First-principles data

- trigonal ordered Cd0.5Zn0.5S (P3m1), (11-20) facet, slab thickness = 8.0 Å: DFT-PBEsol E_vac − E_VBM 6.16 eV
- orthorhombic Ti3CN2 (Immm), (010) facet, slab thickness = 6.3 Å: DFT-PBEsol DOS near EF (about ±0.2 eV) 0.305 states/eV per atom
- fcc copper: EAM (force field) Voigt–Reuss–Hill shear modulus 47.95 GPa, Young's modulus (Voigt–Reuss–Hill average) 128.9 GPa, elastic constant C11 170.0 GPa, elastic constant C12 121.8 GPa, elastic constant C44 75.78 GPa, Voigt-Reuss-Hill Poisson ratio ν_VRH 0.344 [experimental value: shear modulus 45 GPa (approximate), Young's modulus 117 GPa (fcc), C11 168.4 GPa (single crystal, 300 K), C12 121 GPa (single crystal, 300 K), C44 75.7 GPa (single crystal, 298 K), Poisson's ratio 0.35 (fcc)]
- triclinic Al3P2As (P1), Ge substituting for As (site 1 of 2), 1 out of 4: SevenNet-0 (machine-learned potential) substitutional energy 1.11 eV
- ZrRuNiSi2 (I-4m2), (100) surface, 7.7 Å film: DFT-PBE nearest-neighbor distance averaged over all atoms 2.413 Å, distance between the top and bottom atomic planes of the slab 6.043 Å, minimum atomic pair distance r_min 2.256 Å
- triclinic GaAlO3 (P1), neutral vacancy on the Al sublattice (4-fold site), relative to the pure elements, supercell of 30 atoms: SevenNet-l3i5 (machine-learned potential) defect formation energy 11.91 eV
- orthorhombic NbVB4 (Immm): DFT-PBEsol DOS near EF (about ±0.4 eV) 0.380 states/eV per atom, direction-averaged Drude plasma frequency 6.197 eV, ρ × λ (directional average) 7.065 10⁻¹⁶ Ω m², excess enthalpy over a mechanical mixture of P6/mmm NbB2 and P6/mmm VB2 30.03 meV per atom
- orthorhombic Mo3Al5 (Pmmm), Nb substituting for Mo (next to 8 Al and 4 Mo), 8.33% Nb-doped: LDA (VWN) DOS near EF (about ±0.4 eV) 0.632 states/eV per atom
- monoclinic ordered CdS0.8Se0.2 (Cm), Mn substituting for Cd (site 3 of 5), 1 out of 15: DFT-PBEsol a 13.75 Å, b-axis lattice constant 4.145 Å, lattice constant c 10.16 Å, doped-site bond distance d_avg, averaged over the 4 nearest neighbours 2.431 Å, relative change in mean atomic volume -1.186 %
- orthorhombic Al3PAs2 (Imm2), (010) facet, slab thickness = 6.0 Å: PW91 (remark: doubtful: it includes the strain energy of another functional's geometry) surface energy 0.80 J m-2
- tetragonal Nb3NiZn (I4mm), (110) facet, slab thickness = 7.0 Å: DFT-PBE nearest-neighbor distance averaged over all atoms 2.650 Å, distance between the top and bottom atomic planes of the slab 4.795 Å, minimum atomic pair distance r_min 2.490 Å
- rhombohedral ordered Mg0.2Cd0.6Zn0.2Te (R3m), (11-20) facet, slab thickness = 6.8 Å: PBEsol+D3(BJ) (remark: doubtful: it includes the strain energy of another functional's geometry) surface energy 0.57 J m-2
- alpha-cristobalite silica, (001) facet, slab thickness = 7.1 Å: PW91 E_vac − E_VBM 7.90 eV [experimental value: SiO2 (amorphous): ionisation energy 9.4 eV]
- orthorhombic ordered Mg0.5Zn0.5O (Pmn21), neutral vacancy on the Zn sublattice, +2% equibiaxial strain in (001) ∥ {0001}_hex, supercell size: 32 atoms, pure elemental reservoirs: DFT-PBEsol defect formation energy 5.97 eV
- orthorhombic Cd2ZnS2Se (Imm2), (010) facet, slab thickness = 12.2 Å: HSE06@PBE calculated band gap 2.39 eV
- B3 aluminum phosphide, Ga substituting for Al, 1 out of 16: DFT-r2SCAN calculated largest eigenvalue gap in the neighborhood of the Fermi level 1.920 eV, calculated energy gap between occupied and unoccupied states 1.920 eV [experimental value: undoped AlP (F-43m): band gap 2.45 eV (300 K, indirect absorption edge)]
- pyrite-type copper disulfide, (001) facet, slab thickness = 8.6 Å: r2SCAN+rVV10 (remark: doubtful: it includes the strain energy of another functional's geometry) surface energy 0.46 J m-2
- trigonal ordered In0.25Ga0.75Se0.75S0.25 (P3m1), Al substituting for Ga (next to 1 Ga and 3 S), 1 out of 12: PBE+D3(BJ) a 3.791 Å, lattice constant c 15.95 Å, doped-site bond distance d_avg, averaged over the 4 nearest neighbours 2.383 Å, relative change in mean atomic volume -0.005 %
- natrite (sodium carbonate): MACE-MPA-0 (machine-learned potential) volume 12.2 Å3/atom [experimental value: volume 11.52 Å³/atom (diffraction)]
- MnGa (P213), (001) surface, 4.7 Å film: DFT-PBEsol DOS near EF (about ±0.2 eV) 0.776 states/eV per atom, spin polarization around the Fermi energy -7.81 %, maximum site-projected spin moment 2.510 Bohr magnetons
- PbCdSeTe (R3m), Sb substituting for Se, 1 in 7: DFT-PBEsol substitutional energy 1.29 eV
- rhombohedral Al2O3 (aluminum oxide) (R-3), (11-20) facet, slab thickness = 4.8 Å: DFT (LDA) E_vac − E_VBM 7.29 eV
- monoclinic ordered Hf0.6Zr0.4C (C2/m): DFT-PBEsol DOS near EF (about ±0.4 eV) 0.157 states/eV per atom
- tetragonal AgI (P4/nmm): DFT-HSE06 calculated Eg (direct) 2.260 eV [experimental value: AgI (wurtzite, P63mc): band gap 2.8 eV (300 K)]